Ca2TiVO6 in C2/m by r2SCAN → a-axis length 9.236 Å, length of lattice vector b 5.403 Å, unit cell dimension c 5.411 Å
SiO2 in I-42d, cadmium dopant on a silicon site (Cd(Si)), substitution level 1/16 by PBEsol+SOC → net spin magnetic moment per cell 1.998 μ_B, maximum site-projected spin moment 0.295 μ_B, largest magnitude of the atomic orbital moment μL 0.023 μ_B
Sr4Ca3Au2 in C2/m, (010) facet, 8.3 Å thick film by r2SCAN → surface energy per unit area 0.5 J/m²
BaMn2Bi2 in P21/m by SevenNet-l3i5 (machine-learned potential) (remark: not the ground state; doubtful: it relaxed to a cell whose proportions differ from the given one's by over 8%) → G_VRH 9.82 GPa, modulus of elasticity (Hill average) 26.01 GPa, polycrystalline Poisson's ratio ν (Hill average) 0.325, polycrystalline longitudinal elastic wave velocity vl 2.244 km s⁻¹, vt (polycrystal) 1.144 km s⁻¹, elastic Debye temperature θD 123.6 K; vs lab value: BaMn2Bi2 (ThCr2Si2-type tetragonal, I4/mmm): Debye temperature = 165 K (single crystal, calorimetric, relaxation calorimetry)
TiGeO4, (100) film, about 9 Å thick (on the ordered crystal's own axes), with Hf for the outermost Ti by r2SCAN → calculated VBM–CBM gap 3.0 eV
ZrCoSi3 in Cmmm, neutral Co vacancy, 50-atom cell, from the pure elements by SevenNet-l3i5 (machine-learned potential) → formation energy 1.4 eV
Cd2HgZn2S5 in Cm, neutral missing zinc atom (v(Zn)) (site 2 of 2), 30-atom supercell by HISS → calculated widest gap in the density of states around EF 2.029 eV, calculated E_LUMO − E_HOMO 0.000 eV
Ti5Te4 in I4/m by HSE06 (remark: doubtful: it includes the strain energy of another functional's geometry) → E_f -0.8 eV atom⁻¹